Computed values

At the r²SCAN+rVV10, averaged at 300 K level, MgCuSn3P5 (C2) shows a mean hole effective mass mh* of 0.42 m_0.
At the LDA level, Cs2RbAlCl6 (Fm-3m, cubic) shows a 58.4 nm reflectivity calculated with time-dependent DFT of 6.1 %, a 30.4 nm reflectivity calculated with time-dependent DFT of 0.37 %, an inverse absorption coefficient α⁻¹ at 58.4 nm from time-dependent density functional theory of 12.9 nm, an inverse absorption coefficient α⁻¹ at 30.4 nm from time-dependent density functional theory of 147.0 nm and an optical penetration depth at 30.4 nm divided by that at 58.4 nm of 11.4.
According to HSE, RaLaAgCl6 (P-6) has a computed smallest direct gap of 5.26 eV.
According to r²SCAN+rVV10, HfMoO4 (C2/m, monoclinic) (no spin) has a cell volume per atom of 11.3 A^3/atom.
At the HSE level, SiS2 (P21/c, monoclinic) shows a computed smallest direct gap of 4.29 eV.
According to r²SCAN+rVV10, Hg2SiTe4 (I-4, tetragonal) (remark: without LO-TO splitting) has a maximum zone-center phonon frequency (no LO-TO splitting) of 366 cm⁻¹.
According to r²SCAN, LaInSb2 (I41/amd, tetragonal) has a total magnetic moment per atom of 0.00 Bohr magnetons per atom.
According to r²SCAN, Pd2B (P-3m1, trigonal) has a cell volume per atom of 12.8 A^3/atom. In experiments on Pd2B (Pnnm), the volume is 12.47 Å³/atom (diffraction).
At the r²SCAN+D4 level, Li4Cu2S3 (Fmmm, orthorhombic) shows a cell volume per atom of 16.0 A^3/atom.
According to r²SCAN+rVV10, Tl2Te2Br (Immm, orthorhombic) has a lowest of the three principal plasma energies of 0.16 eV, a solar absorptance αs (flat surface) of 41 %, a negative of the ratio of the real to the imaginary part of the permittivity at 633 nm of 0.77, a R(633 nm) of 67 % and a polarization-dependent reflectance difference (633 nm) of 61 points.
According to r²SCAN, CsAsF4 (P21, monoclinic) has a cell volume per atom of 20.1 A^3/atom. In experiments on CsAsF4 (P21), the volume is 21.10 Å³/atom (diffraction).
At the r²SCAN level, RaNi2Ge (P63/mmc) shows a total magnetic moment per atom of 0.00 Bohr magnetons per atom.
At the r²SCAN, of the electrons alone, at long wavelengths level, Pd3P2Se6S2 (P-3m1, trigonal) shows a birefringence δ of 0.012 and a refractive index (RI) of 2.706.
According to r²SCAN+rVV10, IrTeCl (C2/m) has a total magnetic moment per atom of 0.00 Bohr magnetons per atom.
At the HSE level, NbSbO4 (C2/c, monoclinic) shows an electronic part of the relative permittivity (εel) of 5.52, a lowest Γ-point optical vibrational wavenumber of -204 cm⁻¹, a highest Γ-point phonon frequency including LO–TO splitting of 925 cm⁻¹, a maximum principal value of the niobium Born effective charge tensor of 10.16 e and a highest principal index of refraction of 2.51.
At the r²SCAN level, Lu2PtHg (Fm-3m) shows an E_f of -0.90 eV atom⁻¹.